Computed values

1. Ru4RhCoAl6 (P4mm), +2.25% biaxial strain in the (001) plane, other dimensions held: PET-OMat-S (machine-learned potential) strain energy per atom 17.14 meV atom⁻¹, average of the two in-plane principal stresses (tension taken as positive) 8.753 GPa
2. alpha-lead tin fluoride (P4/nmm, tetragonal): r2SCAN+rVV10 harmonic average of the effective mass of holes over crystal directions 2.248 m0
3. wurtzite indium phosphide, biaxially strained by +1% in the (0001) plane: HSE03 calculated lowest direct bandgap 1.355 eV; vs lab value: InP (P63mc): band gap 1.42 eV (nanostructure, 300 K, photoluminescence)
4. VTaO5 (Pmn2_1, orthorhombic), biaxially strained by +1.6% in the (010) plane: PBE lowest q = 0 optical phonon frequency ν_opt (minus sign if imaginary) 21.57 1/cm
5. ordered Ta0.5Nb0.5N (P4/mmm, tetragonal): PBE E_form -0.9 eV/atom
6. CoDySi (Pnma, orthorhombic): LDA calculated band gap 0.0 eV
7. CuPt-ordered Ga2PAs (R3m): vdW-DF2 lowest q = 0 optical phonon frequency ν_opt (minus sign if imaginary) 68.71 1/cm
8. ordered Zr0.5Hf0.5Si (P2_1/m, monoclinic): PBEsol theoretical density 7.968 g/cm³, mean distance to the closest neighbouring atom 2.578 Å, lattice constant a 5.239 Å, b 3.766 Å, unit-cell edge length c 6.883 Å, angle between the a and c axes of the conventional cell 90.20 degrees
9. tantalum(V) nitride (Cmcm, orthorhombic): revPBE (remark: doubtful: it includes the strain energy of another functional's geometry) E_form -0.9 eV/atom; vs lab value: formation enthalpy -849.8 kJ/mol (powder, high-temperature oxide melt drop solution calorimetry)
10. Sc2YLaO6 (P4/mmm, tetragonal): r²SCAN average electron effective mass 0.63 m0
11. M'-lutetium tantalate, uniaxial strain ε = +0.5% along [010]: AM05 average electron effective mass 1.95 m0
12. nickel(II) sulfide (Fm-3m, cubic): PBE theoretical density 5.689 g/cm³, mean distance to the closest neighbouring atom 2.366 Å, lattice constant a 4.732 Å, shortest interatomic distance involving Ni 2.366 Å; vs lab value: NiS (millerite, R3m): density 5.5 g/cm³ (specific gravity)